Calculated properties

According to vdW-DF-C09, an atomically thin sheet of monoclinic lithium chromium bromide (LiCrBr4) in P2/m, No. 10 (2-layer stack) has a cleavage energy of 0.39 J m⁻².

At the r2SCAN+D3(BJ)-ATM level, a neutral molybdenum monovacancy (site 1 of 5) in monoclinic Mo5Nb3CN7 in Pm, No. 6 (32-atom cell, μi = μi(pure element)) (remark: doubtful: it includes the strain energy of another functional's geometry) shows an energy of formation of 3.72 eV.

According to HSE06 hybrid DFT, a tantalum atom occupying a germanium lattice site in chalcopyrite zinc germanium diarsenide (6.25% Ta-doped) has a calculated maximum bandgap in the neighbourhood of the Fermi energy of 0.800 eV, a calculated energy of the lowest unoccupied state relative to the highest occupied state of 0.800 eV, a M_tot per cell of 1 Bohr magnetons and a largest local spin magnetic moment μ_spin of 0.523 Bohr magnetons. Experimentally, undoped ZnGeAs2 (I-42d) has a band gap of 1.15 eV.

According to DFT (PBEsol), cubic radium thallium tantalum oxide (Ra2TlTaO6) in Fm-3m, No. 225 (remark: without LO-TO splitting) has a maximum zone-center phonon frequency (no LO-TO splitting) of 769 cm⁻¹.